At the PET-OMat-S (machine-learned potential) level, TiVSi4 (Amm2) shows a V/N of 13.7 Å^3/atom.
According to GGA-PBE, rhombohedral LaGaO3 (R-3c, #167) has a V/N of 12.2 Å^3/atom. When it is measured, the volume is 11.91 Å³/atom (diffraction).
According to GGA-PBEsol, Zr3TaC4 (Pm-3m, #221) has a V/N of 12.2 Å^3/atom.
According to GGA-PBEsol, ordered Mg0.2Zn0.4Cd0.4O (Cm, #8) has a V/N of 13.3 Å^3/atom.
At the SevenNet-0 (machine-learned potential) level, Pb2HfSnO6 (Pmm2, #25) shows a V/N of 14.4 Å^3/atom.
At the r2SCAN+D3(BJ) level, ordered W0.5Mo0.5SeTe (Pmn21, #31) shows a V/N of 23.3 Å^3/atom.
At the GGA-PBE level, MnNiSeTe (P3m1, #156) (remark: doubtful) shows a V/N of 18.8 Å^3/atom.
According to PET-MAD-S 1.6 (machine-learned potential), Na8Tl2ClF7Br2 (Pm, #6) has a V/N of 18.0 Å^3/atom.
According to Tersoff (force field), hexagonal-diamond Ge (P63/mmc) has a V/N of 22.6 Å^3/atom. In the lab, Ge (Fd-3m) shows a volume of 22.64 Å³/atom (298 K, diffraction).
According to MACE-MPA-0 (machine-learned potential), GeSiCSn (R3m, #160) has a V/N of 18.8 Å^3/atom.
At the LAK level, PbSbAsO6 (P312, #149) shows a V/N of 14.0 Å^3/atom.
According to PBE+D3(BJ), rock salt LiF has a V/N of 8.1 Å^3/atom. When it is measured, the volume is 8.17 Å³/atom (diffraction).